First-principles data

GGA-PBEsol run on CoSc3C4 (#71), biaxial ε_∥ = +1.5%, (001) plane finished: volume = 11.1 Å³/atom; vs expt.: unstrained CoSc3C4 (Immm): volume = 11.11 Å³/atom (293 K, diffraction)
r2SCAN meta-GGA run on In2GaAl3As6 (P3m1) finished: elastic constant C33 = 147.2 GPa, elastic constant C44 = 30.68 GPa, Poisson's ratio (Hill average) = 0.266, Vickers hardness (empirical estimate) = 5.693 GPa, longitudinal speed of sound in a polycrystal = 5.036 km/s, transverse speed of sound in a polycrystal = 2.845 km/s
SevenNet-0 (machine-learned potential) run on NbSe2 (niobium diselenide), sheet (remark: without LO-TO splitting) finished: top optical phonon = 270 cm-1
DFT-LDA run on cubic argentous oxide finished: lowest optical phonon at the zone centre (negative if imaginary) = 40.36 cm⁻¹
GGA-PBE run on AlNb4C3 MAX phase, biaxial ε_∥ = -0.75%, (11-20) plane finished: density of states within about 0.4 eV of the Fermi level = 0.297 states/eV per atom, energy relative to the unstrained cell = 2.149 meV/atom, mean in-plane stress, positive in tension = -3.387 GPa
GGA-PBEsol run on cotunnite-type SnCl2 (Pnma) finished: volume = 25.3 Å³/atom; vs expt.: volume = 26.49 Å³/atom (diffraction)
GGA-PBEsol run on MoS2 (molybdenum(IV) sulfide), sheet (remark: without LO-TO splitting) finished: top optical phonon = 473 cm-1
GGA-PBEsol run on GeSi2O6 (#5), -2.4% [001] uniaxial strain finished: calculated band gap = 4.53 eV
PET-OMAD-S (machine-learned potential) run on AlNi2 (#164), biaxial ε_∥ = -1%, (11-20) plane finished: volume = 11.0 Å³/atom
SevenNet-l3i5 (machine-learned potential) run on SiGe (#166), biaxial ε_∥ = +1%, (0001) plane finished: volume = 22.2 Å³/atom
GGA-PBEsol run on wurtzite InN (P63mc) finished: volume = 15.5 Å³/atom; vs expt.: volume = 15.39 Å³/atom (diffraction)
GFN1-xTB (tight binding) run on CSi7 (#160) finished: volume = 19.3 Å³/atom